rhombohedral Sn₃Si₄Ge₇ [R3m] by DFT (LDA) => D(E) averaged from about 0.4 eV below to about 0.4 eV above EF 0.072 states/eV per atom
trigonal CaMn₂As₂ [P3̄m1], +1% isotropic strain within the (0001) plane by DFT-r2SCAN (remark: not the ground state) => D(E) averaged from about 0.2 eV below to about 0.2 eV above EF 0.260 states/eV per atom, spin polarization P close to the Fermi level -54.47 %, highest spin magnetic moment among all atomic sites 4.477 Bohr magnetons, E_strain 1.556 meV atom⁻¹, average in-plane stress (tensile positive) 1.235 GPa
tetragonal AlB₂N₃ [I4̄m2], +0.5% isotropic strain within the (001) plane by SOGGA => V/N 7 Å3/atom
SO2 [Aea2], at 1 GPa by HSE06+D3 (remark: without LO-TO splitting) => highest phonon wavenumber at q = 0 (without LO–TO splitting) 1348 1/cm; vs measured: SO2 (Aea2) at ambient pressure: highest zone-centre phonon 1322 cm⁻¹ (infrared absorption)
orthorhombic CaScCuTe₃ [Cmcm] by DFT-HSE06 => calculated VBM–CBM gap 0.9 eV
cubic ScCuNiSn [F4̄3m] by PET-OMat-S (machine-learned potential) => Voigt–Reuss–Hill shear modulus 43.83 GPa, isotropic Young's modulus in the Voigt–Reuss–Hill (VRH) scheme 116.7 GPa, second-order elastic constant C11 143.4 GPa, second-order elastic constant C12 101.3 GPa, second-order elastic constant C44 71.31 GPa, VRH Poisson's ratio 0.331
trigonal CaMgAu₂In₂ [P3̄m1], lattice parameters set to SrMgAu₂In₂ values by AM05 => D(E) averaged from about 0.2 eV below to about 0.2 eV above EF 0.381 states/eV per atom
CaZnAgSi2 [I-4m2] by DFT-PBEsol => in-plane ρλ product 18.54 10⁻¹⁶ Ω m², ρ × λ parallel to the c axis 20.63 10⁻¹⁶ Ω m², VRH Poisson's ratio 0.253, polycrystalline longitudinal sound velocity 5.507 km s⁻¹, S-wave velocity of the polycrystalline material 3.168 km s⁻¹, θD^el 400.2 K
rhombohedral GaSF [R3m], at 2 gigapascals by HSE06+D3 => relative volume change -5.674 %
orthorhombic CoCuPt₈ [Cmmm] by MACE-MPA-0 (machine-learned potential) => V/N 15 Å3/atom
rhombohedral ordered CdSe₀.₈Te₀.₂ [R3m] by rSCAN (remark: doubtful: it includes the strain energy of another functional's geometry) => ΔHf -0.7 eV per atom
HfTiN2S [I4mm], +1% biaxial strain in the (001) plane, other dimensions held by DFT-PBEsol => calculated VBM–CBM gap 0.6 eV